rev-vdW-DF2 gives GeBiSbS4 (R3m) a volume of 23.7 Å³ per atom.
r2SCAN gives cubic Mg₃Se₄Zn (#221) (remark: doubtful) a density of states within about 0.2 eV of the Fermi level of 0.022 states/eV per atom.
mBJ gives tetragonal HfO₆Sr₂Ti (#87) (remark: doubtful) a mean electron mass of 1.08 electron masses.
PBE gives tetragonal O₆Sn₂TiZr (#99) an energy of formation of -2.38 eV per atom.
PBE predicts that rhombohedral B₂CaO₆Sn (#148) (at 12 GPa) has a lattice constant a of 4.831 Å, a lattice constant c of 15.44 Å, a density of 4.414 g/cm³, a mean distance to the nearest neighbour of 1.532 Å, a shortest distance from Ca to its first shell of neighbours of 2.293 Å and a longest distance from Ca to its first shell of neighbours of 2.293 Å. In experiments on B2CaO6Sn (nordenskiöldine, R-3) at ambient pressure, the density is 4.2 g/cm³. In experiments on B2CaO6Sn (R-3) at ambient pressure, a = 4.858, c = 16.08 Å (diffraction).
PBEsol predicts that monoclinic CN₂Ti₃ (#12) (under biaxial strain of -3% in the (001) plane, other dimensions fixed) has a mean distance to the nearest neighbour of 2.068 Å, a shortest distance from C to its first shell of neighbours of 2.063 Å and a longest distance from C to its first shell of neighbours of 2.085 Å.
LDA predicts that cubic Ba₄Bi₃ (#220) (with the lattice vectors of Sr₄Bi₃) has a calculated band gap of 0.00 eV.
r2SCAN predicts that orthorhombic GaIn₂N₃ (#44) has a lowest optical phonon at the zone centre (negative if imaginary) of 107.4 cm⁻¹.
PBE+rVV10L predicts that hexagonal Mg₅O₆Zn (#187) has a mean electron mass of 0.35 electron masses.
PET-OMAD-S (machine-learned potential) predicts that tetragonal Al₂As₂PSb (#119) (at 2 GPa) has a volume of 24.1 Å³ per atom.
MACE-MPA-0 (machine-learned potential) predicts that tetragonal BaGe₂O₆Pb (#123) has a shear modulus (Hill average) of 88.35 GPa, a Young's modulus (Hill average) of 223.1 GPa, an elastic constant C11 of 219.2 GPa, an elastic constant C12 of 123.7 GPa, an elastic constant C13 of 123.4 GPa and an elastic constant C33 of 231.5 GPa.
r2SCAN predicts that cubic double perovskite Sr2MnMoO6 (Fm-3m) has a density of states within about 0.2 eV of the Fermi level of 0.325 states/eV per atom and a spin polarisation near the Fermi level of 9.04 %.